When LaAlO3 (Pm-3m) is measured, the volume is 11.08 Å³/atom (diffraction). At the r2SCAN meta-GGA level, hexagonal lanthanum aluminium oxide (LaAlO3) in P6_3/mmc shows an atomic volume of 13.5 Å3/atom.
According to DFT (PBEsol), spinel trisilicon tetranitride (+1% biaxial strain in (001), no Poisson relaxation) (remark: doubtful) has a strain energy of 3.599 meV/atom.
According to GFN1-xTB (tight binding), rhombohedral Ge3SiC in R3m has a bulk elastic modulus of 85 GPa.
At the GW (G0W0 from PBE) level, zinc-blende GeC in F-43m shows a theoretical smallest valence-to-conduction band gap at the same k-point of 3.875 eV.
At the DFT (PBEsol) level, orthorhombic TlGaPAs in Pmm2 (+1.5% biaxial strain in (001), no Poisson relaxation) shows a theoretical energy band gap of 0.00 eV.
At the DFT-LDA level, orthorhombic AlBN2 in Cmm2 (remark: doubtful: it includes the strain energy of another functional's geometry) shows a heat of formation of -1.09 eV/atom.
According to PBE+D3(BJ), rhombohedral BiSbSe2Te in R3m has a heat of formation of -0.28 eV/atom.
When Mo3Si (Pm-3n) is measured, the volume is 14.61 Å³/atom (diffraction). At the MACE-MPA-0 (machine-learned potential) level, Cr3Si-type trimolybdenum silicide shows an atomic volume of 14.9 Å3/atom.
At the PBE+U level, Gd2NCl2I in Pbcn shows a lattice parameter a of 12.34 Å, a b-axis length of 8.991 Å and a cell length c of 6.111 Å.
At the rigid-ion Morse (force field) level, trigonal ordered Mg0.5Zn0.5O in P3m1 (+1% (0001) biaxial strain) shows a strain energy of 1.022 meV/atom and an average of the two in-plane principal stresses (tension taken as positive) of 1.341 GPa.
According to PET-OMat-S (machine-learned potential), a 2D form of WMo2Re2S10 (strained +3.6% along both in-plane axes) has a strain energy of 33.42 meV/atom and a mean normal membrane stress (tension positive) of 4.720 N/m.
According to DFT (PBEsol), trigonal lanthanum lutetium oxide (LaLuO3) in P3m1 has an atomic volume of 14.1 Å3/atom.